First-principles data

Task: estimate the mBJ result for Ge2Sb2Te5 in Cm (remark: doubtful: the gap is so narrow that the bands may be crossed or inverted).
Answer: computed band gap 0.13 eV
As measured, Ge2Sb2Te5 (amorphous) has an optical gap of 0.7 eV (Tauc gap, r = 2, approximate, Tauc plot).

Q: What does WC give for PtTe(11-20) surface in R-3m, No. 166 (d_slab = 7.9 Å)?
A: The near-Fermi-level density of states (DOS, window half-width ≈ 0.2 eV) is 0.483 states/eV per atom.

Q: What does LDA give for a 2D form of Ti2Tl2AsPSe10 in Cm, No. 8 (1L nanosheet)?
A: The E_vac − E_VBM is 5.91 eV.

Task: estimate the RPBE result for a sheet of AlN.
Answer: EA 2.35 eV

Task: estimate the PBE result for a 2D form of BiSbS3.
Answer: frequency of the highest optical mode at Γ in the computed cell 317.6 cm⁻¹ and mixing enthalpy ΔH_mix with respect to Sb2S3 and Bi2S3 in the same 2D structure 7.492 meV/atom

Q: What does PET-OMat-S (machine-learned potential) give for lonsdaleite germanium?
A: The mean atomic volume is 24.0 Å^3/atom.
Experiment gives Ge (Fd-3m) a volume of 22.64 Å³/atom (298 K, diffraction).

Q: What does SevenNet-0 (machine-learned potential) give for In incorporated on the Cd sublattice in ZnCdO2 in P3m1, No. 156 (1 of 9 replaced)?
A: The substitution energy is -1.05 eV.

Q: What does PBE+D3(BJ) give for rutile tin dioxide(1 0 0) surface (d_slab = 7.2 Å)?
A: The EA is 6.41 eV.
In the lab, SnO2 (P42/mnm) shows an electron affinity of 4.5 eV.